Hf3SeS5 (space group P31m), sheet, 1 layer by PET-OMAD-S+D3(BJ) (machine-learned potential) → cleaving energy 0.7 J m-2
NaBiO$_3$ (space group No. 167) by r2SCAN → V/N 13 Å³/atom [expt.: NaBiO3 (R-3): volume 14.30 Å³/atom (diffraction)]
CsMn2P2 (space group I4/mmm), (101) surface, 3.7 Å film by LDA → magnetization M 1.4 μB/atom
Si5C4Ge (space group Cm), neutral C vacancy (site 3 of 4), 30-atom cell, from the pure elements by r2SCAN (remark: doubtful: it includes the strain energy of another functional's geometry) → formation enthalpy 2.9 eV
Cd3SSeTe (space group P3m1), neutral Te-on-S antisite (site 2 of 2), 36-atom cell, from the pure elements by PBE+D3(BJ) (remark: doubtful: it includes the strain energy of another functional's geometry) → formation enthalpy 0.4 eV
Cd$_2$SSe (space group No. 166), neutral missing Se atom (v$_{\mathrm{Se}}$), relative to the pure elements, supercell of 28 atoms by PET-MAD-S 1.6 (machine-learned potential) → formation enthalpy 1.8 eV
CuPt-ordered Ga$_2$PAs, (11$\bar{2}$0)-oriented surface, thickness t = 11.8 Å by HSE06@PBE → valence band maximum below the vacuum level 5.5 eV
Sc3InN4 (space group Pmmm), neutral N vacancy (site 1 of 3), 32-atom cell, from the pure elements by PBE → formation enthalpy 3.7 eV
TiNiSi-type MnCoSi by PBEsol → V/N 12 Å³/atom [expt.: volume 12.27 Å³/atom (diffraction)]
CrB-type SrSi by PBE → V/N 28 Å³/atom [expt.: volume 27.64 Å³/atom (diffraction)]
In$_6$Ga$_2$Se$_6$TeS, two-dimensional structure by PBEsol → mixing enthalpy ΔH$_{mix}$ with respect to In$_3$GaSe$_3$S and In$_3$GaSe$_3$Te in the same 2D structure -0.871 meV atom⁻¹
AlN (space group No. 225), (110)-oriented surface, thickness t = 10.0 Å by LDA (remark: doubtful: it includes the strain energy of another functional's geometry) → E$_{surf}$ 3.8 J m-2